{"compound": "Li3CaCuN2", "space_group": "Imma", "method": "r2SCAN meta-GGA", "volume [Å³ per atom]": 13}
{"compound": "lammerite-beta (copper(II) arsenate)", "space_group": "#14", "method": "r²SCAN+U", "magnetic moment per atom [Bohr magnetons per atom]": 0.0}
{"compound": "cubic MgDy", "space_group": "#221", "method": "r2SCAN meta-GGA", "remark": "4f moments left out", "magnetic moment per atom [Bohr magnetons per atom]": 0.0}
{"compound": "cubic ruthenium diselenide (RuSe2)", "space_group": "#205", "method": "HSE06 hybrid DFT", "computed minimum vertical gap between the valence and conduction bands [eV]": 1.41}
{"compound": "rhombohedral FeLa2LiO6", "space_group": "#148", "method": "HSE06 hybrid DFT", "modulus of elasticity (HSE06) [GPa]": 169, "modulus of elasticity in shear [GPa]": 66, "incompressibility [GPa]": 126.7, "minimum shear modulus [GPa]": 48.3}
{"compound": "trigonal GaCr5", "space_group": "#164", "system": "(10-13) slab", "method": "r2SCAN meta-GGA", "E_surf [J/m^2]": 2.4}
{"compound": "YNi5", "space_group": "P6/mmm", "system": "(10-11) surface", "method": "r2SCAN meta-GGA", "E_surf [J/m^2]": 2.2}
{"compound": "orthorhombic CuZr2GeSi3", "space_group": "#63", "method": "r2SCAN meta-GGA", "volume [Å³ per atom]": 16}
{"compound": "tetragonal AlMg2CuSe4", "space_group": "#121", "method": "r2SCAN meta-GGA", "volume [Å³ per atom]": 24}
{"compound": "TaBeB", "space_group": "P-6m2", "method": "r2SCAN meta-GGA", "computed band gap [eV]": 0.0}
{"compound": "Al2MoF9", "space_group": "P-3m1", "method": "r²SCAN+U", "volume [Å³ per atom]": 13}
{"compound": "cubic La2O3", "space_group": "Ia-3", "expt.": "La2O3 (A-type hexagonal, P-3m1): formation enthalpy = -1790 kJ/mol, or -3.72 eV/atom (298 K)", "method": "r²SCAN+U", "enthalpy of formation [eV per atom]": -3.8}
{"compound": "monoclinic CaCo4Te4O12Br2", "space_group": "#15", "method": "r²SCAN+U+rVV10", "modulus of elasticity in shear [GPa]": 21, "E-modulus [GPa]": 53}
{"compound": "Sr2MnSnO6", "space_group": "Fm-3m", "method": "r²SCANh", "computed minimum vertical gap between the valence and conduction bands [eV]": 2.17, "volumetric mass density [g/cc]": 6.17, "E_hull (compound itself excluded from the hull) [meV atom⁻¹]": 40}
{"compound": "tetragonal La2SbTe3", "space_group": "#129", "method": "r²SCAN+rVV10", "volume [Å³ per atom]": 32}
{"compound": "GeSe", "space_group": "Cmcm", "expt.": "GeSe (Pnma): volume = 22.57 Å³/atom (diffraction)", "method": "r²SCAN+rVV10", "volume [Å³ per atom]": 23}
{"compound": "monoclinic diphosphorus tetrachloride (P2Cl4)", "space_group": "#14", "system": "(010) slab", "method": "r²SCAN+rVV10", "E_surf [J/m^2]": 0.1}
{"compound": "Zr2ReIn", "space_group": "Fm-3m", "system": "(110) surface", "method": "r2SCAN meta-GGA", "vacuum work function [eV]": 4.3}
{"compound": "tetragonal FeMn2B2", "space_group": "#127", "method": "r²SCAN+DMFT at 600 K with a fixed double counting, paramagnetic", "DMFT gap in the paramagnetic phase [eV]": 0.0, "largest equal-time local moment along one axis in DMFT [μB]": 2.12, "largest PM-state long-lived site magnetic moment along one axis calculated with DMFT [μB]": 0.99}
{"compound": "spinel magnesium scandium selenide", "method": "r2SCAN meta-GGA", "modulus of elasticity in shear [GPa]": 23, "E-modulus [GPa]": 63}
{"compound": "orthorhombic Mg6Ge2Si", "space_group": "#71", "system": "(110) slab", "method": "r2SCAN meta-GGA", "E_surf [J/m^2]": 0.7}
{"compound": "hexagonal BiAg3O4", "space_group": "#194", "method": "HSE06 hybrid DFT", "computed band gap [eV]": 0.0}
{"compound": "monoclinic VNaCs2O4", "space_group": "#11", "system": "temperature: 300, phases: crystal", "method": "r2SCAN meta-GGA", "DFT-MD volume of the crystalline solid at 300 K [Å³ per atom]": 19.85}
{"compound": "orthorhombic ZnCd2Se3", "space_group": "#44", "method": "HSE06+D3", "magnetic moment per atom [Bohr magnetons per atom]": 0.0}